First-principles data

| crystal | space group | system | observed | theory | remark | result |
|---|---|---|---|---|---|---|
| monoclinic ScZr₅N₆ | #12 | point defect Hf_{Zr} (site 3 of 3), 1 in every 15 substituted | - | HSE | - | substitutional energy 0.09 eV |
| orthorhombic Ti₂VSi₆ | #21 | (0 0 1)-oriented surface, 19.4-Å-thick slab | - | HSE | - | calculated energy band gap 0.00 eV |
| tetragonal VMoPt₁₄ | #123 | neutral point defect Va_{Pt} (site 1 of 5), 32 atoms/cell | - | r²SCAN | - | average outward movement of the atoms coordinating the defect site -0.042 Å; largest atomic shift in the host crystal 0.064 Å |
| tetragonal Rb₂PdI₆ | #87 | - | Rb2PdI6 (Fm-3m): volume = 38.87 Å³/atom (diffraction) | r²SCAN | - | average volume per atom 40.1 Å^3/atom |
| IrPt2NiAl4 | Fmm2 | - | - | PBEsol+DMFT | - | largest long-lived d-shell local moment in the paramagnetic state 0.073 Bohr magnetons; max. d-shell μ_inst 0.930 Bohr magnetons; quasiparticle mass enhancement 1.075 |
| tetragonal AgCu₄Zn₅ | #123 | (1 0 1)-oriented surface, 11.2-Å-thick slab | - | r²SCAN | - | surface energy γ 1.43 J m-2 |
| Ti6C2O | P42/mnm | (001) surface, 4.6 Å film | - | r²SCAN | - | calculated energy band gap 0.00 eV |
| YRu2AsP | Fmm2 | - | - | GGA-PBEsol | - | DOS near E_F (about ±0.4 eV) 0.390 states/eV per atom |
| hexagonal Ta₂NiAl₃ | #194 | (10-10)-oriented surface, 13.2-Å-thick slab | - | GGA-PBEsol | - | DOS near E_F (about ±0.2 eV) 0.583 states/eV per atom |
| rhombohedral Zr₂S₃ | #148 | point defect Hf_{Zr} (site 2 of 3), 1 in every 16 substituted | - | LDA | - | DOS near E_F (about ±0.4 eV) 0.460 states/eV per atom |
| tetragonal Hf₂Ti₃CN₄ | #107 | (1 1 0)-oriented surface, 8.7-Å-thick slab | - | HSE | - | calculated energy band gap 0.00 eV |
| Cu2GeS3 | Imm2 | (100) surface, 9.4 Å film | - | MACE-MPA-0 (machine-learned potential) | - | surface energy γ 0.35 J m-2 |
| Ru2Co3 | Immm | (001) surface, 12.6 Å film | - | PBEsol+SOC | doubtful: it includes the strain energy of another functional's geometry | surface energy γ 3.39 J m-2 |
| monoclinic LaNi₂GeN | #15 | neutral point defect Va_{Ge}, 30 atoms per supercell, pure elements as reference | - | GAM | doubtful: it includes the strain energy of another functional's geometry | E_f 2.38 eV |
| tetragonal Ga₂SiSe | #122 | (1 1 0)-oriented surface, 8.0-Å-thick slab | - | HSE | - | mean nearest-neighbour (NN) spacing 2.417 Å; slab thickness between the outermost nuclei 6.945 Å; minimum atomic pair distance r_min 2.371 Å |
| YZr4O9 | P1 | neutral O vacancy (site 2 of 9), 28-atom cell | - | HSE | - | DOS near E_F (about ±0.4 eV) 0.032 states/eV per atom |
| trigonal Zr₃Ta₃Al₂C₄ | #156 | - | - | r²SCAN | - | unit-cell edge length a 3.210 Å; unit cell dimension c 19.38 Å |
| rhombohedral HfSnPtSe₆ | #146 | 2D form, 2 monolayers | - | HSE06+D3(BJ) | - | conduction-band effective mass 1.43 m_e |
| hexagonal MgFe₆Ge₆ | #191 | - | ordered moment = 1.59 μB (for Fe, powder neutron diffraction) | HSE | - | DOS near E_F (about ±0.4 eV) 0.353 states/eV per atom; spin polarisation of the electronic states near the Fermi level -30.16 %; highest spin moment of any atom 2.830 Bohr magnetons |
| monoclinic SnReS₄ | #8 | - | - | rVV10 | doubtful: the cells may differ in a second way, such as a distortion that only some of them made, so their differences needn't come from the stated change | calculated energy band gap 0.00 eV |
| orthorhombic Ba₂CuO₃ | #71 | - | - | HISS | - | DOS near E_F (about ±0.4 eV) 0.085 states/eV per atom |
| tetragonal WPd₂Ag | #123 | - | - | HSE | - | DOS near E_F (about ±0.4 eV) 0.415 states/eV per atom |
| monoclinic Sc₂Sb₂Se₃Te₃ | #8 | - | - | HSE06+D3(BJ) | - | calculated smallest valence-to-conduction band gap at the same k-point 1.115 eV |
| 1T-VS₂ | - | point defect Al_{V}, 1 in every 9 substituted | - | HSE06+D3(BJ) | - | DOS near E_F (about ±0.4 eV) 0.201 states/eV per atom; spin polarisation of the electronic states near the Fermi level 79.19 %; total spin magnetic moment of the cell 7.05 Bohr magnetons; highest spin moment of any atom 1.340 Bohr magnetons |